Calculated properties

With r²SCAN, we obtain for KNa5NiO4 (space group Cc) a maximum atom-resolved spin moment of 1.540 μ_B.
With PBE+D3, we obtain for Cd$_2$STe$_2$Zn (space group #44) (-1% biaxial strain parallel to (001)) a ΔE vs. the undeformed cell of 0.884 meV per atom and an average in-plane stress (tensile positive) of -0.487 GPa.
Calculations on GeO$_4$Si (space group #143) (P3 site ordering, fraction of unlike pairs = 62%) with SevenNet-0 (machine-learned potential) yield a heat of formation of -2.2 eV/atom.
Calculations on Ge$_3$Ni$_4$Si (space group #6) with DFT-LDA yield a density of electronic states g(E) within roughly 0.2 eV on either side of the Fermi level of 0.283 states/eV per atom.
With GFN1-xTB (tight binding), we obtain for C$_3$Si$_6$Sn (space group #8) (pressurized to 3 GPa) a density of electronic states g(E) within roughly 0.2 eV on either side of the Fermi level of 0.324 states/eV per atom.
With LDA (VWN), we obtain for Bi$_2$GeSb$_2$Te$_7$ (space group #164) (+3% biaxial strain parallel to (0001)) (remark: doubtful: the gap is so narrow that the bands may be crossed or inverted) a computed lowest direct bandgap of 0.125 eV.
Calculations on FeIr$_3$ (space group #221) with revPBE (remark: not the ground state) yield a magnetic moment per atom of 0.8 μB per atom.
Calculations on As$_5$B$_3$Sc$_2$ (space group #42) (pressurized to 0.5 GPa) with rev-vdW-DF2 yield a crystallographic density D$_x$ of 5.214 g cm⁻³, an average distance from each atom to its closest neighbor of 2.121 Å and a mean distance between the scandium site and the 8 closest atoms of 2.843 Å.
Calculations on MoReSe$_4$ (space group #187) with rev-vdW-DF2 yield a density of electronic states g(E) within roughly 0.2 eV on either side of the Fermi level of 0.618 states/eV per atom.
Calculations on O$_5$TaV (space group #12) (+1% biaxial strain parallel to (001)) with GGA-PBE yield a computed lowest direct bandgap of 1.610 eV.
With GGA-PBEsol, we obtain for SeTaTe$_3$Ti (space group #156) a density of electronic states g(E) within roughly 0.2 eV on either side of the Fermi level of 0.734 states/eV per atom.
With RPBE, we obtain for wurtzite gallium nitride (space group #186) a mean atomic volume of 12 Å3/atom. Measurements on it find a volume of 11.52 Å³/atom (diffraction).